DFT results

| formula | space group | case | theory | remark | result | experimental value |
|---|---|---|---|---|---|---|
| trigonal MgHg₂STe₂ | P3m1 | - | PBEsol | - | elastic tensor component C44 11.84 GPa; isotropic Poisson ratio (VRH) 0.364; longitudinal sound speed in the polycrystalline material 3.077 km/s; aggregate shear-wave velocity VS 1.423 km/s; θD from elastic constants 152.3 K | - |
| 4H-Ge | - | under biaxial strain of +2.25% in the (101̄0) plane, other dimensions fixed | MACE-MPA-0 (machine-learned potential) | - | wavenumber of the lowest-lying optical phonon at the Brillouin zone centre (negative if imaginary) 55.48 cm^-1 | - |
| LaIrGe3 | I4mm | on the lattice of LaFeGe3 | PBEsol | - | ρλ along the c-axis 16.37 10⁻¹⁶ Ω m² | - |
| orthorhombic Nb₃HfO₈ | C222 | - | BLYP | doubtful | electronic DOS in a window of about ±0.4 eV centered on the Fermi energy 0.397 states/eV per atom | - |
| monoclinic ordered Mg₀.₂Zn₀.₈O | C2/m | +1.5% uniaxial strain parallel to [001] | r²SCAN+D4 | - | mean atomic volume 9.6 Å³/atom | - |
| tetragonal LiLaTi₂O₆ | I4̄2m | - | PBE | - | lattice parameter along the a axis 5.428 Å; lattice parameter c 7.814 Å; D_calc 4.869 g cm⁻³; average nearest-neighbour interatomic distance 2.059 Å; shortest Li–neighbor distance in the first coordination shell 2.420 Å; maximum distance from Li to its first-shell neighbors 2.714 Å | - |
| PdCoB2 | Pmn21 | - | PBE | - | electronic DOS in a window of about ±0.2 eV centered on the Fermi energy 0.453 states/eV per atom | - |
| K2Na2GeSe4 | Fddd | - | PBE | without LO-TO splitting | ω_max(Γ) 273 cm^-1 | - |
| Tl2SnCl6 | Fm-3m | - | r²SCAN | - | D_calc 4.885 g cm⁻³; average nearest-neighbour interatomic distance 2.688 Å; lattice parameter along the a axis 10.02 Å; average of the 12 shortest interatomic distances from the Tl site 3.544 Å | a = 9.99 Å (K2PtCl6 type (J1_1)) |
| monoclinic ordered In₀.₅Ga₀.₅P₀.₅As₀.₅ | Pm | - | LDA | - | computed direct band gap 0.403 eV | - |
| V2B3 | Cmcm | +1.5% shear strain between [001] and [010] | PBE | - | average nearest-neighbour interatomic distance 1.941 Å; shortest V–neighbor distance in the first coordination shell 2.211 Å; maximum distance from V to its first-shell neighbors 2.361 Å | - |
| orthorhombic GeSb₂Se₂Te₂ | Imm2 | - | r²SCAN | - | maximum distance from Se to its first-shell neighbors 3.072 Å | - |
| trigonal SrCu₂As₂ | P3̄m1 | ε_biax = -1.2% in the (0001) plane | CHGNet 0.3.0 (machine-learned potential) | - | mean atomic volume 20.9 Å³/atom | - |
| tetragonal PbTiO₃ | P4mm | - | BLYP | - | mean atomic volume 14.9 Å³/atom | volume 12.62 Å³/atom (298 K, diffraction) |
| GaAlBi2 | P3m1 | -2.4% uniaxial strain along [0001], other dimensions held | PBEsol | - | wavenumber of the lowest-lying optical phonon at the Brillouin zone centre (negative if imaginary) 20.60 cm^-1 | - |
| cubic AuAg | Fd3̄m | - | r²SCAN | doubtful: it includes the strain energy of another functional's geometry | configurational energy (R3̄m ordering taken as zero) 0.102 meV atom⁻¹ | - |